{"formula": "PtRe", "sg": "#187", "case": "(10-11) surface plane", "xc": "r²SCAN", "surface energy γ [J m-2]": 2.64}
{"formula": "RuNiP", "sg": "#189", "xc": "r²SCAN", "bulk modulus B [GPa]": 245}
{"formula": "Ir5FeLu2B2", "sg": "#127", "case": "(101) surface plane", "xc": "r²SCAN", "surface energy γ [J m-2]": 2.42}
{"formula": "BeP2", "sg": "#15", "xc": "r²SCAN", "calculated electronic band gap [eV]": 1.07}
{"formula": "X1-Ho2SiO5", "xc": "r²SCAN", "shear modulus of elasticity [GPa]": 64, "elastic modulus (E) [GPa]": 169}
{"formula": "Co5SiB2", "sg": "#140", "case": "(114) surface plane", "xc": "r²SCAN", "surface energy γ [J m-2]": 2.44}
{"formula": "hexagonal ZnTe", "sg": "#186", "xc": "HSE06", "calculated electronic band gap [eV]": 2.35, "experimental value": "ZnTe (P63mc): band gap 2.3 eV (nanostructure, micro-photoluminescence of single nanowires at room temperature)"}
{"formula": "Ga3ZnNi4", "sg": "#229", "xc": "r²SCAN", "shear modulus of elasticity [GPa]": 49, "elastic modulus (E) [GPa]": 134}
{"formula": "Re2Mo3C", "sg": "#213", "xc": "PBEsol", "mean atomic volume [Å3/atom]": 13.5}
{"formula": "TaNaCs2Te4", "sg": "#2", "xc": "r²SCAN+rVV10", "crystallographic density Dx [g/cm3]": 4.74, "formation energy ΔEcp relative to the most competing phases [meV/atom]": 37, "cohesive energy (E_coh) [eV atom⁻¹]": 3.56}
{"formula": "Ga2Ge2O7", "sg": "C2/c", "xc": "HSE06", "calculated smallest direct gap [eV]": 4.79}
{"formula": "GaCo2Ta2As", "sg": "#122", "case": "(111) surface plane, NSP calculation", "xc": "r²SCAN", "remark": "may be polar", "surface energy γ [J m-2]": 2.65}
{"formula": "Mn8Ge2B3", "sg": "Pmmn", "xc": "r²SCAN", "mean atomic volume [Å3/atom]": 11.5}
{"formula": "Ir3Os5Ta24", "sg": "#204", "xc": "PBEsol", "formation enthalpy [eV atom⁻¹]": -0.38}
{"formula": "NbTaK2O6", "sg": "#38", "xc": "HSE06", "calculated electronic band gap [eV]": 3.47, "experimental value": "KTa0.5Nb0.5O3 (alloy): band gap 3.6 eV"}
{"formula": "W4V2O17", "sg": "#12", "xc": "r²SCAN", "net magnetization [μB per atom]": 0.00}
{"formula": "Mo4Mg3N8", "sg": "#194", "case": "(11-22) surface plane", "xc": "r²SCAN", "IP [eV]": 4.51}
{"formula": "BaScTi5O3N5", "sg": "I4/mmm", "xc": "r²SCAN", "crystallographic density Dx [g/cm3]": 5.23, "cohesive energy (E_coh) [eV atom⁻¹]": 6.58, "DOS at the Fermi level [per eV per atom]": 0.302}
{"formula": "WSi", "sg": "#129", "case": "dilute-limit Sb incorporation", "xc": "r²SCAN", "dilute heat of solution of Sb [eV]": 1.95, "enthalpy of solution of Sb at saturation [eV]": 1.95, "ΔV_rel(Sb) [Å^3]": 8.9, "solution enthalpy difference (at saturation minus from the element) [eV]": 0.00}
{"formula": "Lu8Si8O27", "sg": "#1", "xc": "HSE06", "calculated electronic band gap [eV]": 4.30}
{"formula": "Zr3Ge2O10", "sg": "#88", "xc": "HSE06", "calculated electronic band gap [eV]": 5.65}
{"formula": "hexagonal Li2O2", "sg": "#194", "xc": "HSE06", "calculated smallest direct gap [eV]": 4.69, "crystallographic density Dx [g/cm3]": 2.38, "formation energy ΔEcp relative to the most competing phases [meV/atom]": -5, "experimental value": "optical gap 3.0 eV (powder, 295 K, UV/Vis diffuse reflectance), density 2.31 g/cm³"}
{"formula": "RuTi4Se8", "sg": "#164", "xc": "HSE06", "calculated electronic band gap [eV]": 0.00}
{"formula": "ZnTi2N", "sg": "#63", "xc": "r²SCAN", "mean atomic volume [Å3/atom]": 12.6}
{"formula": "CuSbSe", "sg": "#44", "xc": "r²SCAN", "mean atomic volume [Å3/atom]": 25.2}
{"formula": "Co5Ge", "sg": "#123", "case": "(111) surface plane", "xc": "r²SCAN", "surface energy γ [J m-2]": 2.05}
{"formula": "Bi2W10Ti4KRb", "sg": "#129", "xc": "r²SCAN+rVV10", "remark": "the magnetic order is undecided", "net magnetization [μB per atom]": 0.11}
{"formula": "LiMgMnIn12Al2As16", "sg": "Fmm2", "xc": "r²SCAN+rVV10", "remark": "the magnetic order is undecided", "maximum on-site magnetic moment [Bohr magnetons]": 4.00, "spontaneous magnetization [T]": 0.05, "Fermi-level spin polarization magnitude [%]": 85}
{"formula": "Zn4Be7Cu", "sg": "#164", "case": "(10-10) surface plane", "xc": "RPBE", "RPBE adsorption energy of OH [eV]": -1.30, "DFT (RPBE) adsorption energy for Cl* [eV]": -1.28, "difference in adsorption energy (Cl minus OH) calculated with the RPBE functional [eV]": 0.02}
{"formula": "Al2PtNi", "sg": "#225", "case": "(331) surface plane, NSP calculation", "xc": "r²SCAN", "WF [eV]": 4.66}
{"formula": "Ti7F27", "sg": "#1", "xc": "r²SCAN+U+rVV10", "calculated electronic band gap [eV]": 0.73}
{"formula": "Pd3B", "sg": "#167", "xc": "r²SCAN", "formation enthalpy [eV atom⁻¹]": -0.28}